First-principles data

Calculations on ordered Ga₁.₅Al₀.₅O₃ [Cm] ((001) in-plane biaxial strain of +1%) with DFT (LDA) yield a theoretical band gap of 2.16 eV. Measurements on Ga1.5Al0.5O3 (alloy, monoclinic beta, C2/m) find a band gap of 5.15 eV (film, XPS energy loss onset).
With rSCAN, we obtain for CoNi₂B₃ [C2/m] a theoretical band gap of 0.00 eV.
With DFT-r2SCAN, we obtain for NbZrO₄ [P4̄m2] (under biaxial strain of +2.4% in the (001) plane, other dimensions fixed) a theoretical band gap of 0.00 eV.
Calculations on InGaAl2N4 [Pm] with DFT (LDA) yield a theoretical band gap of 1.62 eV.